[PBE] NbTaPdS6, 2D sheet, uniaxially strained by +1.5% along a shortest lattice vector: length of lattice vector a = 3.331 Å, unit cell dimension b = 18.24 Å, mean NN distance = 2.416 Å, thickness between the outermost atoms = 3.640 Å, min. S–1NN distance = 2.343 Å, maximum first-shell bond length around sulfur = 2.621 Å
[PBEsol] Al5CuAg4 (P-6m2), uniaxial strain ε = -1.5% along [0001]: length of lattice vector a = 2.915 Å, lattice parameter c = 21.20 Å, mass density = 6.707 g/cc, mean NN distance = 2.685 Å, min. Cu–1NN distance = 2.535 Å, maximum first-shell bond length around copper = 2.535 Å
[PBEsol] Pt6GeSi2 (P31m), under biaxial strain of +0.75% in the (0001) plane: length of lattice vector a = 6.647 Å
[PBE] CuAu-ordered Ga2PAs, under biaxial strain of -1.6% in the (001) plane: length of lattice vector a = 3.913 Å, lattice parameter c = 5.701 Å, mass density = 4.668 g/cc, mean NN distance = 2.405 Å, min. Ga–1NN distance = 2.390 Å, maximum first-shell bond length around gallium = 2.452 Å
[PBEsol] trigonal Te, uniaxial strain ε = +0.75% along [1-100]: length of lattice vector a = 4.341 Å, lattice parameter c = 5.942 Å, mass density = 6.585 g/cc, mean NN distance = 2.907 Å, min. Te–1NN distance = 2.907 Å, maximum first-shell bond length around tellurium = 2.909 Å; vs observed: unstrained Te (A8 (Se type), hexagonal, P3121): a = 4.457, c = 5.927 Å (298 K); unstrained Te (hexagonal-rhombohedral, metallic, P3121): density 6.24 g/cm³
[PBE] Ni7Co2Fe2Mn (Pmmm), under biaxial strain of -1% in the (001) plane: length of lattice vector a = 3.495 Å, unit cell dimension b = 3.555 Å, lattice parameter c = 10.71 Å, mass density = 8.674 g/cc, mean NN distance = 2.476 Å, min. Fe–1NN distance = 2.450 Å
[PBE+D3(BJ)] NbW3Se8 (Imm2), -3% uniaxial strain along [001]: length of lattice vector a = 3.341 Å, unit cell dimension b = 25.42 Å, lattice parameter c = 5.573 Å, mass density = 8.956 g/cc, mean NN distance = 2.526 Å, min. W–1NN distance = 2.514 Å
[PBE] GaNiPdCu (F-43m), at 5 gigapascals: length of lattice vector a = 5.883 Å, mass density = 9.732 g/cc, mean NN distance = 2.548 Å, min. Ga–1NN distance = 2.548 Å, maximum first-shell bond length around gallium = 2.548 Å, change in cell volume = -2.873 %
[PBE+D3(BJ)] VAsO5 (P-1), under biaxial strain of +2% in the (001) plane: length of lattice vector a = 6.031 Å, unit cell dimension b = 6.468 Å, lattice parameter c = 6.618 Å, mass density = 3.126 g/cc, mean NN distance = 1.679 Å, min. V–1NN distance = 1.562 Å
[PBEsol] half-Heusler SnInLi: length of lattice vector a = 6.681 Å, mass density = 5.357 g/cc, mean NN distance = 2.893 Å; vs observed: a = 6.676 Å (powder, diffraction)
[r2SCAN] Cu3Ni2 (C2/m): length of lattice vector a = 8.288 Å, unit cell dimension b = 2.493 Å, lattice parameter c = 6.113 Å, mass density = 9.302 g/cc, mean NN distance = 2.463 Å, β angle of the conventional unit cell = 119.5 degrees
[PBEsol] alpha-WP2, under biaxial strain of +1% in the (010) plane: length of lattice vector a = 8.552 Å, unit cell dimension b = 3.132 Å, lattice parameter c = 7.527 Å, mass density = 9.276 g/cc, mean NN distance = 2.397 Å, min. W–1NN distance = 2.478 Å; vs observed: WP2 (alpha, monoclinic OsGe2-type, C2/m): a = 8.49, b = 3.162, c = 7.456 Å (single crystal, single-crystal X-ray diffraction, on the paper's own axes); unstrained WP2 (α, C2/m): density 9.3 g/cm³
[r2SCAN] epsilon-Fe2N-type W2C: length of lattice vector a = 5.235 Å, lattice parameter c = 4.748 Å, mass density = 16.78 g/cc, mean NN distance = 2.103 Å, min. C–1NN distance = 2.099 Å, maximum first-shell bond length around carbon = 2.119 Å; vs observed: a = 5.185, c = 4.723 Å (ε-Fe2N type, powder, sintered at 1920 K, composition about WC0.43-0.45, neutron diffraction); W2C (hexagonal): density 17.15 g/cm³ (X-ray)
[PBE] MnNiAlSn (F-43m): length of lattice vector a = 6.305 Å, mass density = 6.871 g/cc, mean NN distance = 2.730 Å
[PBEsol] Zr3Nb2O10 (C2/m): length of lattice vector a = 11.78 Å, unit cell dimension b = 3.558 Å, lattice parameter c = 8.682 Å, mass density = 6.506 g/cc, mean NN distance = 2.152 Å, β angle of the conventional unit cell = 119.7 degrees
[PBEsol] VNb2WO8 (Pm), uniaxial strain ε = -1.5% along [100]: length of lattice vector a = 4.745 Å, unit cell dimension b = 2.861 Å, lattice parameter c = 9.727 Å, mass density = 6.900 g/cc, mean NN distance = 1.967 Å, min. O–1NN distance = 1.906 Å
[PBE] LuAg2GaO4 (P-1), C2/m order: length of lattice vector a = 3.249 Å, unit cell dimension b = 5.577 Å, lattice parameter c = 6.520 Å, mass density = 7.689 g/cc, mean NN distance = 2.077 Å
[PBE] KLiTe (P4/nmm): length of lattice vector a = 4.843 Å, lattice parameter c = 7.762 Å, mass density = 3.167 g/cc, mean NN distance = 3.099 Å, min. K–1NN distance = 3.554 Å, maximum first-shell bond length around potassium = 3.619 Å; vs observed: a = 4.839 Å (Guinier X-ray powder diffraction)
[PBE] Ti2NbTaSi4 (Pmmm), -1.6% biaxial strain in the (010) plane: length of lattice vector a = 3.519 Å, unit cell dimension b = 4.613 Å, lattice parameter c = 7.417 Å, mass density = 6.645 g/cc, mean NN distance = 2.538 Å, min. Si–1NN distance = 2.519 Å
[r2SCAN] Ga2AsBi (P-4m2), at 2 gigapascals: length of lattice vector a = 5.234 Å, lattice parameter c = 3.200 Å, mass density = 8.017 g/cc, mean NN distance = 2.706 Å, min. Bi–1NN distance = 2.872 Å, maximum first-shell bond length around bismuth = 3.305 Å
[PBE] MnBaGe (P4/nmm), under biaxial strain of -2.4% in the (001) plane: length of lattice vector a = 4.225 Å, lattice parameter c = 9.815 Å, mass density = 5.021 g/cc, mean NN distance = 2.797 Å, min. Mn–1NN distance = 2.535 Å, maximum first-shell bond length around manganese = 2.535 Å; vs observed: unstrained MnBaGe (P4/nmm): a = 4.521, c = 7.906 Å (diffraction)
[PBE] LaYTa2O8 (P2), +2.4% biaxial strain in the (001) plane: length of lattice vector a = 5.367 Å, unit cell dimension b = 5.806 Å, lattice parameter c = 5.335 Å, mass density = 7.210 g/cc, mean NN distance = 2.012 Å, min. Ta–1NN distance = 1.896 Å
[PBEsol] SnC (P63mc): length of lattice vector a = 3.551 Å, lattice parameter c = 11.61 Å, mass density = 6.846 g/cc, mean NN distance = 2.175 Å, min. C–1NN distance = 2.174 Å, maximum first-shell bond length around carbon = 2.181 Å
[PBEsol] MnFeF4 (Cmmm): length of lattice vector a = 6.805 Å, unit cell dimension b = 6.869 Å, lattice parameter c = 3.174 Å, mass density = 4.180 g/cc, mean NN distance = 2.044 Å